- EuAc3O4S2 (space group No. 156): the Hubbard-I limit (on PBEsol, with multiplets scaled to measurement) valency of the lanthanide ion within Hubbard-I 3, charge transfer energy Δ_CT from the occupied bands to the 4f shell 2.4 eV
- Eu2O2(CO3) (space group No. 63): the Hubbard-I limit (on PBEsol, with multiplets scaled to measurement) valency of the lanthanide ion within Hubbard-I 3, charge transfer energy Δ_CT from the occupied bands to the 4f shell 3.3 eV
- ytterbium orthovanadate (space group No. 88): the Hubbard-I limit (on PBEsol, with multiplets scaled to measurement) valency of the lanthanide ion within Hubbard-I 3, charge transfer energy Δ_CT from the occupied bands to the 4f shell 3.9 eV